{"compound": "FeGa2", "space_group": "#123", "system": "in the FeSi2 lattice", "method": "DFT (r2SCAN)", "computed Eg [eV]": 0.00}
{"compound": "GaIn2N4Sc", "space_group": "#65", "system": "[001] axis strained uniaxially by +1.5%", "method": "DFT (PBE)", "longest N bond length in the first coordination shell [Å]": 2.385, "average Poisson strain [%]": -0.455}
{"compound": "Al3CoCu2", "space_group": "#123", "method": "EAM (force field)", "remark": "doubtful: it relaxed to a cell whose proportions differ from the given one's by over 8%", "min. optical phonon freq. at Γ (imag. as negative) [1/cm]": 104.2}
{"compound": "Ir5La", "space_group": "#191", "observed": "volume = 17.68 Å³/atom (diffraction)", "method": "DFT (r2SCAN)", "V/N [Å^3/atom]": 17.8}